Calculated properties

Task: estimate the DFT-r2SCAN result for hexagonal Pr3Ga3Ge2O10S3 in P-62c.
Answer: average volume per atom 15.6 Å³/atom

Task: estimate the r2SCAN, corrected for spin-orbit coupling result for wulfenite (PbMoO4) in I41/a.
Answer: ΔH_f -1.91 eV per atom
When it is measured, the formation enthalpy is -1051.9 kJ/mol (wulfenite, 298.15 K).

Task: estimate the DFT-PBE result for tetragonal strontium molybdate(VI).
Answer: lattice parameter a 5.465 Å and cell parameter along the c axis 12.194 Å
Experiment gives it a = 5.403, c = 12.041 Å (298 K, diffraction).

Q: What does DFT-r2SCAN give for aluminium nitride (AlN)?
A: The average volume per atom is 10.4 Å³/atom.
Experiment gives AlN (P63mc) a volume of 10.43 Å³/atom (diffraction).

Q: What does PBE+D3 give for D022 VNi3?
A: The lattice parameter a is 3.488 Å and the cell parameter along the c axis is 7.125 Å.
As measured, it has a = 3.55 Å (TiAl3 type (DO22)).

Task: estimate the revPBE result for galena (PbS) in Fm-3m.
Answer: G_iso 28.8 GPa, Young's modulus of a randomly oriented polycrystal 72.1 GPa, polycrystalline Poisson's ratio ν 0.254, elastic tensor component C11 113 GPa, elastic tensor component C12 16.6 GPa and elastic tensor component C13 16.6 GPa
As measured, PbS (Fm-3m) has a shear modulus of 33 GPa (cubic, 293 K, polycrystal average from single-crystal data), a Young's modulus of 71.5 GPa (galena), a Poisson's ratio of 0.27 (polycrystal, PECS sintered), a C11 of 127 GPa (rock salt, 300 K) and a C12 of 29.8 GPa (cubic).

Task: estimate the DFT-r2SCAN result for CsCl-type LuPd in Pm-3m.
Answer: ΔH_f -0.94 eV per atom

Q: What does BLYP give for chalcopyrite CuInSe2 in I-42d?
A: The incompressibility is 44 GPa.
Experimentally, it has a bulk modulus of 53.6 GPa (chalcopyrite).

Task: estimate the rev-vdW-DF2 result for orthorhombic chromium dichloride (CrCl2) in Pnnm (remark: in its own antiferromagnetic order).
Answer: magnetic moment per atom 0.00 μB/atom

Q: What does r2SCAN+D4 give for cubic ZnSc2S4 in Fd-3m?
A: The lattice parameter a is 10.455 Å.
When it is measured, a = 10.491 Å (powder XRD).

Q: What does LC-ωPBE give for zinc-blende GaAs in F-43m (on the r2SCAN structure)?
A: The calculated band gap is 5.59 eV.
As measured, GaAs (F-43m) has a band gap of 1.42 eV (300 K, bulk).

Task: estimate the r2SCAN+D3 result for tetragonal europium diselenide (EuSe2) in I4/mcm.
Answer: lattice parameter a 6.338 Å and cell parameter along the c axis 7.623 Å
As measured, it has a = 6.396, c = 7.859 Å (tetragonal, single crystal, 273 K, single-crystal X-ray diffraction).

Task: estimate the B3LYP result for orthorhombic manganese metagermanate (MnGeO3) in Pbca.
Answer: spin magnetic moment of Mn 4.21 μ_B
In experiments on it, the ordered moment is 4.04 μB (orthopyroxene (enstatite type), for Mn, 4.2 K, second Mn sublattice, neutron diffraction).

Q: What does HSE06+D3 give for titanite (calcium titanosilicate) in C2/c?
A: The calculated band gap is 4.82 eV.

Task: estimate the r2SCAN+D3 result for cubic LiIn in Fd-3m.
Answer: average volume per atom 19.3 Å³/atom
In the lab, it shows a volume of 19.53 Å³/atom (diffraction).

Task: estimate the r2SCAN+rVV10 result for monoclinic selenium(IV) chloride (SeCl4) in C2/c.
Answer: ΔH_f -0.52 eV per atom
Experiment gives it a formation enthalpy of -188.3 kJ/mol (298 K).